{"formula": "orthorhombic sodium triniobate", "sg": "No. 59", "xc": "r2SCAN meta-GGA", "volume per atom [Å^3/atom]": 14.2, "experiment": "volume = 14.05 Å³/atom (diffraction)"}
{"formula": "monoclinic FeCo₆Zn₃", "sg": "No. 11", "xc": "r2SCAN meta-GGA", "volume per atom [Å^3/atom]": 11.6}